Simulation summary

We ran HSE06+BSE on P (R-3m) (+2.4% uniaxial strain along [0001]) and found that its exciton binding energy (lowest direct state) is 0.862 eV, its EX (lowest bright state) is 3.573 eV and its n_BSE(589 nm) is 2.331. Experimentally, P (Cmce) has an exciton binding of 0.0097 eV (at 12 K, by infrared magneto-reflection, on a single crystal). Experimentally, unstrained P (white, I-43m) has a refractive index of 2.093 (at 657 nm).

When C7H10O5 (P1) (at 1 GPa) is calculated with HSE06+BSE, the exciton binding energy (lowest direct state) is 3.637 eV, the EX (lowest bright state) is 4.913 eV and the n_BSE(589 nm) is 1.689.

When NaHSe (P4/nmm) is calculated with HSE06+BSE, the exciton binding energy (lowest direct state) is 0.780 eV, the EX (lowest bright state) is 2.693 eV, the strong-absorption onset (α = 10 μm⁻¹) is 2.592 eV, the reflectance at 589 nm is 13.96 % and the real refractive index (589 nm) is 2.193.

When La2AsPO8 (I-4) (-1% uniaxial strain along [100]) is calculated with HSE06+BSE (remark: doubtful), the exciton binding energy (lowest direct state) is 1.033 eV, the EX (lowest bright state) is 5.592 eV and the n_BSE(589 nm) is 1.931.

We ran HSE06+BSE on CNH6F (R3m) and found that its exciton binding energy (lowest direct state) is 1.975 eV, its EX (lowest bright state) is 6.511 eV and its n_BSE(589 nm) is 1.482.

We ran HSE06+BSE on TlScF6 (R-3) and found that its exciton binding energy (lowest direct state) is 2.244 eV, its EX (lowest bright state) is 4.192 eV and its n_BSE(589 nm) is 1.624.

When AsN2F5 (Immm) is calculated with G0W0+BSE, the exciton binding energy (lowest direct state) is 4.118 eV, the EX (lowest bright state) is 7.583 eV and the n_BSE(589 nm) is 1.342.

When Ca2MoO5 (C2) is calculated with HSE06+BSE, the exciton binding energy (lowest direct state) is 1.704 eV, the EX (lowest bright state) is 3.294 eV and the n_BSE(589 nm) is 2.030.